Computed values

ScNi4Zn (space group F-43m), -0.75% biaxial strain in the (001) plane by r²SCAN -> volume 12.4 Å³ per atom
SnZnY2O6 (space group No. 12), at a pressure of 7.5 GPa by PBEsol -> volume 11.8 Å³ per atom
CuV7 (space group No. 229) by r2SCAN+SOC -> volume 13.0 Å³ per atom
SnAgSr2 (space group No. 11) by WC -> volume 32.1 Å³ per atom
AgLi2NaI4 (space group No. 82) by r²SCAN -> volume 36.1 Å³ per atom
FePd2Se2 (space group Ibam), -0.8% uniaxial strain along [010] by r²SCAN (remark: doubtful) -> volume 16.6 Å³ per atom
Cu3PSe4 (space group No. 31), uniaxial strain ε = +3% along [100] by r²SCAN -> volume 20.6 Å³ per atom [experiment: unstrained Cu3PSe4 (Pmn21): volume = 20.45 Å³/atom (diffraction)]
BiSeBr (space group P21/m) by r2SCAN+D3(BJ) -> volume 32.0 Å³ per atom